When InAlGaB2N5 [Cm, No. 8] (biaxially strained by -2.4% in the (001) plane) is calculated with r2SCAN, the cell volume per atom is 9.1 Å^3/atom.
When Mg2H2O3 [P-3m1, No. 164] is calculated with HSE06+D3, the cell volume per atom is 8.3 Å^3/atom.
When the strontium nitride Sr3N2 [P-3m1, No. 164] is calculated with HSE06, the cell volume per atom is 24.4 Å^3/atom.
When MgVO3 [Cmcm] (-2% uniaxial strain along [001]) is calculated with HISS, the cell volume per atom is 13.5 Å^3/atom. Experimentally, unstrained MgVO3 (Cmmm) has a volume of 13.88 Å³/atom (diffraction).
We ran MS-B86bl on In2CdAg3Pd3Pt3 [Cmm2, No. 35] and found that its cell volume per atom is 16.5 Å^3/atom.
We ran PBEsol on Al5AgSe8 [F-43m] and found that its cell volume per atom is 21.6 Å^3/atom.
We ran PET-OMAD-S (machine-learned potential) on InAsO4 [I41/a, No. 88] and found that its cell volume per atom is 11.0 Å^3/atom.
When the silver mercury aluminum telluride AgHg2AlTe4 [I-42m, No. 121] (at 1.5 GPa) is calculated with PBEsol, the cell volume per atom is 31.1 Å^3/atom.
When ordered MnIn0.5Ga0.5 [P4/mmm, No. 123] is calculated with PBEsol, the cell volume per atom is 14.4 Å^3/atom.
We ran r2SCAN on TaNbBi2 [Pmm2] (+1% biaxial strain in the (010) plane) and found that its cell volume per atom is 23.1 Å^3/atom.
When kotulskite (PdTe) (biaxially strained by +1.2% in the (10-10) plane) is calculated with LDA, the cell volume per atom is 20.8 Å^3/atom. As measured, unstrained PdTe (P63/mmc) has a volume of 21.17 Å³/atom (diffraction).
When Cu2InGaTe4 [I-42m] is calculated with r2SCAN, the cell volume per atom is 28.8 Å^3/atom.
We ran r2SCAN on MoTi3Si2Ge2 [Pmm2, No. 25] and found that its cell volume per atom is 15.4 Å^3/atom.
We ran BLYP on B19 TiPt [Pmma] (+4.5% uniaxial strain along [001]) and found that its cell volume per atom is 16.8 Å^3/atom. When unstrained TiPt (Pm-3m) is measured, the volume is 16.26 Å³/atom (diffraction).
When Rb2LiIrBr6 [P-3m1] (-1.2% biaxial strain in the (11-20) plane) is calculated with PBEsol, the cell volume per atom is 29.0 Å^3/atom.
When Ga2Se2Te [I41md, No. 109] (under uniaxial strain of -2% in the [001] direction) is calculated with r2SCAN, the cell volume per atom is 28.8 Å^3/atom. As measured, unstrained Ga2Se2Te (I41md) has a volume of 28.26 Å³/atom (diffraction).
When the magnesium copper aluminum selenide Mg2CuAlSe4 [I-42m, No. 121] (biaxially strained by +1.5% in the (100) plane) is calculated with r2SCAN+D4+SOC, the cell volume per atom is 23.9 Å^3/atom.
When the platinum indium silicide Pt6InSi [P4/mmm, No. 123] is calculated with SevenNet-0 (machine-learned potential), the cell volume per atom is 15.7 Å^3/atom.
When L10 AlMn (biaxially strained by -1.6% in the (110) plane) is calculated with HSE03 (remark: doubtful), the cell volume per atom is 14.9 Å^3/atom.
We ran HSE06 on the lead hafnium oxide PbHfO3 [R3m, No. 160] (at 15 GPa) and found that its cell volume per atom is 13.1 Å^3/atom. When PbHfO3 (Pbam) at ambient pressure is measured, the volume is 14.10 Å³/atom (100 K, diffraction).
We ran HSE06 on the barium nickel bromide BaNiBr6 [R-3m, No. 166] and found that its cell volume per atom is 31.4 Å^3/atom.
When the strontium iridium platinum nitride Sr2IrPtN2 [Pmmm, No. 47] is calculated with LDA, the cell volume per atom is 17.7 Å^3/atom.
We ran MS2 on the lanthanum copper germanide La2CuGe [Fm-3m, No. 225] and found that its cell volume per atom is 24.7 Å^3/atom.
We ran PBEsol+D3(BJ) on the lithium thallium aluminum selenide Li2TlAlSe4 [I-4, No. 82] (biaxially strained by -1% in the (001) plane) and found that its cell volume per atom is 23.7 Å^3/atom.
When Nb3Ru4Al [I4/mmm] is calculated with r2SCAN, the cell volume per atom is 15.1 Å^3/atom.
When B2 ZrCo is calculated with r2SCAN (remark: not the ground state), the cell volume per atom is 16.5 Å^3/atom. Experimentally, it has a volume of 16.09 Å³/atom (diffraction).
When intermetallic Pd2Tl3 [P-3m1, No. 164] is calculated with HSE06, the cell volume per atom is 22.3 Å^3/atom.
We ran LDA on cubic HgF2 and found that its cell volume per atom is 13.6 Å^3/atom. Experimentally, it has a volume of 14.17 Å³/atom (diffraction).
We ran SG4 on the beryllium zinc sulfide BeZnS2 [Pmn21, No. 31] and found that its cell volume per atom is 16.4 Å^3/atom.
We ran HSE06 on Zn3MgNa2K2P4 [Fmm2, No. 42] (under uniaxial strain of +1% in the [100] direction) and found that its cell volume per atom is 22.0 Å^3/atom.
We ran r2SCANh on the silver mercury indium sulfide AgHg2InS4 [I-42m, No. 121] (under uniaxial strain of +3% in the [001] direction) and found that its cell volume per atom is 25.3 Å^3/atom.
When half-Heusler PtScSb [F-43m, No. 216] is calculated with MACE-MPA-0 (machine-learned potential), the cell volume per atom is 21.6 Å^3/atom.